Calculated properties

Q: What does LDA give for CsTlF3 (Fm-3m, #225) (under biaxial strain of -2% in the (001) plane)?
A: The calculated smallest direct gap is 2.042 eV.

Task: estimate the SevenNet-l3i5+D3(BJ) (machine-learned potential) result for Cs2Sn2Br3I3 (Cmmm) (-1.5% uniaxial strain along [100]).
Answer: volume 42.2 Å³/atom

Task: estimate the PET-OMat-S (machine-learned potential) result for TiO2(B).
Answer: lowest optical phonon at the zone centre (negative if imaginary) 115.5 cm⁻¹

When unstrained Cu2ZnSiS4 (orthorhombic wurtz-stannite, Pmn21) is measured, the optical gap is 3.25 eV (optical band edge).
Q: What does GGA-PBEsol give for Cu2ZnSiS4 (Pmn21) (-3.6% biaxial strain in the (001) plane, other dimensions held)?
A: The calculated band gap is 1.69 eV.

Task: estimate the GGA-PBEsol result for W3GaN (Pm-3m, #221).
Answer: lattice constant a 4.084 Å, density 15.49 g/cm³, mean distance to the nearest neighbour 2.211 Å, shortest distance from N to its first shell of neighbours 2.042 Å and longest distance from N to its first shell of neighbours 2.042 Å

Q: What does HSE06@PBE give for γ-Y2Si2O7 (-2.25% equibiaxial strain in (001), other strain components zero)?
A: The calculated band gap is 7.00 eV.

Q: What does GGA-PBE give for a free-standing 2D crystal of Bi4Sb2Te9?
A: The ionization energy is 4.44 eV.

Task: estimate the PBEsol+SOC result for 3C-Ag (remark: doubtful).
Answer: density of states within about 0.2 eV of the Fermi level 0.277 states/eV per atom

Task: estimate the GGA-PBE result for MnP-type NiSi (+2.4% uniaxial strain parallel to [001]).
Answer: density of states within about 0.2 eV of the Fermi level 0.311 states/eV per atom, energy relative to the unstrained cell 2.650 meV/atom and uniaxial stress, positive in tension 3.014 GPa

Task: estimate the PBE+D3 result for AlSbO4 (P3_121, #152).
Answer: volume 14.7 Å³/atom

Task: estimate the GGA-PBE result for L12 PdFe3.
Answer: net magnetic moment 2.14 μB/atom

Q: What does GGA-PBEsol give for Hf2ZrSi3N8 (P1, #1) (under biaxial strain of +2% in the (010) plane)?
A: The mean electron effective mass is 1.04 m_e.

Task: estimate the GGA-PBE result for Al2AsSb (P-4m2) (remark: without LO-TO splitting).
Answer: highest zone-center phonon frequency 240 cm-1

Q: What does r²SCAN+D3(BJ) give for Hg2ZnTe3 (C2, #5) (remark: doubtful: it includes the strain energy of another functional's geometry)?
A: The formation energy is -0.22 eV/atom.

Q: What does r²SCAN give for InSc2N3 (I4/mmm, #139)?
A: The volume is 11.9 Å³/atom.

Q: What does rev-vdW-DF2 give for Ge2Al2S5 (P-3m1, #164)?
A: The formation energy is -0.78 eV/atom.

Measurements on Si (Fd-3m) find a highest zone-centre phonon of 520.9 cm⁻¹ (Raman).
Task: estimate the SevenNet-0 (machine-learned potential) result for bct Si (I4/mmm, #139) (remark: without LO-TO splitting).
Answer: highest zone-center phonon frequency 453 cm-1

Q: What does GGA-PBEsol give for Bi2RuFeO6 (R3, #146) (remark: doubtful)?
A: The spin polarisation near the Fermi level is 21.83 %.

Task: estimate the PET-OMAD-S (machine-learned potential) result for Ga4As3Sb (R3m, #160) (under biaxial strain of -0.8% in the (0001) plane).
Answer: energy relative to the unstrained cell 1.292 meV/atom and mean in-plane stress, positive in tension -1.067 GPa

Q: What does r²SCAN give for BiScO3 (P4mm) (at 5 GPa)?
A: The enthalpy relative to the R3c structure is 110.7 meV/atom.

Task: estimate the GGA-PBE result for NbGeSb (P4/nmm, #129) (+3% uniaxial strain parallel to [110]).
Answer: density of states within about 0.2 eV of the Fermi level 0.288 states/eV per atom

Task: estimate the HSE06@PBE result for WMo3Se8 (Pmm2, #25).
Answer: calculated band gap 1.30 eV

Experimentally, MgSiO3 (Pbca) has a volume of 10.42 Å³/atom (diffraction).
Task: estimate the WC result for MgSiO3 (R32, #155).
Answer: volume 8.8 Å³/atom

Q: What does PBE+D3(BJ) give for Al4Se3S (P3m1, #156)?
A: The formation energy is -0.71 eV/atom.